Simulation summary

As5 Ga6 In1 Sb2 (Imm2) was studied in DFT (PBEsol), where its calculated E_gap equals 0.00 eV. Cu2 O3 Pb1 (Cmmm) was studied in HISS, where its calculated E_gap equals 0.00 eV. Within GW (G0W0 from PBE), I (I4/mmm) is found to have a calculated E_gap of 0.00 eV. Experimentally, I (Cmce) has a band gap of 1.3 eV. B2 N1 P1 (Pmn2_1) was studied in hybrid DFT (HSE06), where its calculated E_gap equals 1.12 eV. Cd2 Pb2 Se5 Sn1 (P-1) (under an applied pressure of 4 GPa) was studied in HSE12s, where its calculated E_gap equals 0.72 eV. Within r²SCAN+D3(BJ), LaAlCl6 (C2) (remark: doubtful: two programs disagree under rev-vdW-DF2) is found to have a calculated E_gap of 4.76 eV. Au2 La1 Li2 (I4/mmm) (-0.8% biaxial strain parallel to (001)) was studied in DFT (r2SCAN), where its calculated E_gap equals 0.00 eV. Co4 Mn1 Pt1 (P2/m) (under uniaxial strain of +3% in the [100] direction) was studied in PBEsol+DMFT, where its calculated E_gap equals 0.00 eV. Within LAK, YSc2Al2N5 (R3m) (-3% biaxial strain in the (0001) plane) is found to have a calculated E_gap of 0.67 eV. Within hybrid DFT (HSE06), Pb3 S1 Se3 Sn1 (I4mm) is found to have a calculated E_gap of 0.16 eV. Within BEEF-vdW, Te3 W1 (Cmcm) (sheared by +1.8% between the [001] and [100] axes) is found to have a calculated E_gap of 0.00 eV. Within PBEsol+D3(BJ), AuCl3 (P21/c) (at 1 GPa) is found to have a calculated E_gap of 0.97 eV. Mo1 Pt3 Se7 Te1 (P3m1) (under an applied pressure of 1 GPa) was studied in r²SCAN+rVV10, where its calculated E_gap equals 0.00 eV. Within DFT (PBEsol), Ag4 Au1 Cu1 Sn4 (Pm) (under an applied pressure of 1 GPa) is found to have a calculated E_gap of 0.00 eV. Hf1 Nb3 O8 (R-3m) (-1% biaxial strain parallel to (0001)) was studied in MS-B86bl, where its calculated E_gap equals 0.00 eV. Within HSE06+D3(BJ), C10H12As2O8S2 (P-1) (remark: doubtful: the cell isn't fully relaxed) is found to have a calculated E_gap of 1.89 eV.